DFT results

According to GGA-PBEsol, AgTlZn2H6 (space group No. 123) (under 5 GPa) has a mean atomic volume of 10 Å³ per atom.
At the SevenNet-0 (machine-learned potential) level, cinnabar-type mercury(II) telluride ((0001) biaxial strain, ε = +0.5%) shows a mean atomic volume of 33 Å³ per atom. In the lab, unstrained HgTe (F-43m) shows a volume of 33.50 Å³/atom (diffraction).
According to GGA-PBEsol, YGa2N3 (space group No. 11) has a mean atomic volume of 13 Å³ per atom.
According to PET-MAD-S 1.6 (machine-learned potential), GaAl3B2N6 (space group No. 156) (under 12 GPa) has a mean atomic volume of 9 Å³ per atom.